First-principles data

orthorhombic Ba3Ti2O7 (Fmm2, no. 42), [010] axis strained uniaxially by -1.5%; r²SCAN+D3(BJ)+SOC; volume per atom 14.1 Å³/atom
hexagonal W3MoTe8 (P-6m2, no. 187); rVV10; volume per atom 26.6 Å³/atom
BaSr3Cu2O4Se2 (I4mm); PBEsol; volume per atom 17.9 Å³/atom
monoclinic Cu2Al2S3Te (C2, no. 5), biaxially strained by +1.5% in the (100) plane; LDA; volume per atom 19.8 Å³/atom
BaAg2Se2 (I4/mmm); HSE06; volume per atom 25.2 Å³/atom
SiC (Imm2); PBEsol; volume per atom 10.8 Å³/atom; vs experimental value: SiC (24-layer polytype, R3m): volume 10.37 Å³/atom (diffraction)
cubic Cs2LiMoF6 (Fm-3m, no. 225); Hartree-Fock; volume per atom 17.7 Å³/atom
monoclinic Ga4AlBN2As4 (Cm, no. 8); r²SCAN+D3(BJ)-ATM; volume per atom 17.1 Å³/atom